Q: What does evGW@r2SCAN give for Hg₂Mg₄SeTe₅ [P3m1, no. 156] (+1.6% strain applied along the [11-20] axis)?
A: The calculated direct gap Eg,dir is 0.816 eV.

Task: estimate the HSE06+D3(BJ) result for ordered Bi₂Te₁.₅S₁.₅ [Pmn2₁, no. 31] (under +1.5% shear between [010] and [100]).
Answer: calculated direct gap Eg,dir 1.252 eV
When unstrained Bi2Te1.5S1.5 (alloy, R-3m) is measured, the band gap is 0.2 eV (ARPES at 10-80 K).

Task: estimate the GGA-PBEsol result for ordered Mg₀.₂Cd₀.₄Hg₀.₄Te [Imm2, no. 44].
Answer: calculated direct gap Eg,dir 0.269 eV

Q: What does M06-HF give for chalcopyrite ZnSnP₂?
A: The calculated direct gap Eg,dir is 5.825 eV.
In experiments on it, the band gap is 1.66 eV (chalcopyrite, at Γ).

Q: What does HSE give for anatase TiO₂?
A: The calculated direct gap Eg,dir is 4.022 eV.
When TiO2 (I41/amd) is measured, the smallest direct gap is 3.5 eV (anatase).

Task: estimate the HSE12s result for CuScS₂ [I-42d, no. 122].
Answer: calculated direct gap Eg,dir 2.735 eV
Experiment gives CuScS2 (P3m1) a smallest direct gap of 2.3 eV (optical absorption).

Task: estimate the HSEsol result for NaYSeTe [I2₁2₁2₁, no. 24] (-1.6% biaxial strain parallel to (001)).
Answer: calculated direct gap Eg,dir 3.288 eV

Q: What does evGW@r2SCAN give for orthorhombic BaSi₂ (-0.8% biaxial strain parallel to (010))?
A: The calculated direct gap Eg,dir is 1.609 eV.
As measured, BaSi2 (Pnma) has a smallest direct gap of 1.39 eV (film, 500 nm, 295 K, direct absorption edge from photocurrent spectrum).

Q: What does HSE give for BaSrCa₂P₂O [I4mm, no. 107]?
A: The calculated direct gap Eg,dir is 1.488 eV.

Task: estimate the GW (G0W0 from r2SCAN) result for KSeO₂F [P2₁/m, no. 11] (+0.8% strain applied along the [100] axis).
Answer: calculated direct gap Eg,dir 7.150 eV

Task: estimate the PBE0 result for Y2ScInN4 [Cmmm] (-2.4% biaxial strain in the (001) plane).
Answer: calculated direct gap Eg,dir 2.515 eV

Q: What does HSE give for CsAg₂RhF₆ [R-3, no. 148]?
A: The calculated direct gap Eg,dir is 4.073 eV.

Q: What does SCAN0 give for zinc-blende MgSe [F-43m] (+3.6% shear strain between [001] and [110])?
A: The calculated direct gap Eg,dir is 4.527 eV.
When unstrained MgSe (zinc blende, F-43m) is measured, the band gap is 4.05 eV (300 K).

Q: What does DD-RSH-CAM give for KSrP [F-43m, no. 216]?
A: The calculated direct gap Eg,dir is 2.620 eV.

Q: What does HSE give for zinc-blende AlP [F-43m] (+2% uniaxial strain along [110], other dimensions held)?
A: The calculated direct gap Eg,dir is 3.921 eV.
In the lab, unstrained AlP (zincblende, F-43m) shows a smallest direct gap of 3.62 eV (300 K, excitonic gap, photoluminescence).

Q: What does r²SCAN give for Ca₄GeS₅ [I4, no. 79] (fixed Ca₄GeSe₅ cell)?
A: The calculated direct gap Eg,dir is 3.213 eV.

Task: estimate the SCAN0 result for LiTaTe₂ [P6₃/mmc, no. 194].
Answer: calculated direct gap Eg,dir 1.998 eV

Q: What does r2SCAN0 give for ordered Sc₀.₂₅Ga₀.₂₅Al₀.₅N [P3m1, no. 156] (-0.5% strain applied along the [0001] axis)?
A: The calculated direct gap Eg,dir is 5.360 eV.

Task: estimate the r²SCAN result for PdCaF₆ [R-3, no. 148].
Answer: calculated direct gap Eg,dir 2.708 eV

Q: What does HSEsol give for LiTiPtAl [F-43m]?
A: The calculated direct gap Eg,dir is 2.129 eV.

Task: estimate the HSE result for CdAlSbTe [R3m, no. 160].
Answer: calculated direct gap Eg,dir 1.683 eV

Task: estimate the revTPSS result for ordered Sc₀.₄In₀.₄Al₀.₂N [R-3m, no. 166] (at 3 GPa).
Answer: calculated direct gap Eg,dir 1.897 eV

Q: What does HSE give for ordered In₀.₅Ga₀.₂₅Al₀.₂₅As [P3m1, no. 156]?
A: The calculated direct gap Eg,dir is 0.682 eV.

Q: What does HSE give for Zn₄OTe₃ [P-43m, no. 215] (+3% biaxial strain parallel to (001)) (remark: doubtful)?
A: The calculated direct gap Eg,dir is 0.378 eV.